[HSE06 hybrid DFT] ordered Zr0.5Ti0.5O2 in P2/c, No. 13: calculated E_g^dir = 4.468 eV; vs experiment: Zr0.5Ti0.5O2 (alloy, Pbcn): band gap = 3.65 eV (diffuse reflectance at room temperature)
[r2SCAN meta-GGA] GaVC2 in P1, No. 1, Hg incorporated on the Ga sublattice (Hg_Ga) (site 5 of 5), 1 in every 10 substituted: calculated energy gap between occupied and unoccupied states = 0.000 eV
[DFT (PBE)] chalcopyrite CuGaSe2(110) in I-42d, No. 122, 12.0 Å slab: average distance from each atom to its closest neighbor = 2.412 Å, extent of the slab's atomic coordinates along the surface normal = 10.78 Å, minimum interatomic distance = 2.346 Å
[PBE0@PBE] Ga2AlP2As(010) in Cm, No. 8, 5.9 Å slab: conduction band minimum below the vacuum level = 4.47 eV
[r2SCAN meta-GGA] AgCuAl2(11-20) in R3m, No. 160, 8.6 Å slab: density of states within about 0.2 eV of the Fermi energy = 0.352 states/eV per atom
[MACE-MPA-0 (machine-learned potential)] RhPt(101) in P4/mmm, No. 123, 11.3 Å slab: surface formation energy = 1.79 J m⁻²
[SCAN] Ta2MoCN2 in Pm: density of states within about 0.4 eV of the Fermi energy = 0.123 states/eV per atom
[DFT (PBEsol)] Al2GeSiO7(010) in Cm, No. 8, 3.9 Å slab: average distance from each atom to its closest neighbor = 1.755 Å, extent of the slab's atomic coordinates along the surface normal = 2.922 Å, minimum interatomic distance = 1.682 Å
[DFT (PBEsol)] MoSi3C4(11-20) in P3m1, No. 156, 4.6 Å slab: work function φ = 4.88 eV
[DFT (PBE)] CaAgP in P-62m, (10-10) surface, 12.2 Å film: ionization potential = 2.58 eV
[r²SCAN+D4] Sb2Se3 in Pnma, No. 62 (remark: doubtful: it includes the strain energy of another functional's geometry): E_form = -0.28 eV/atom; vs experiment: formation enthalpy = -30.5 kcal/mol (298 K, high-temperature calorimetry)
[PBE+D3] lonsdaleite (C), (10-11) surface plane, slab thickness 8.7 Å, H-passivated: conduction band minimum below the vacuum level = 0.84 eV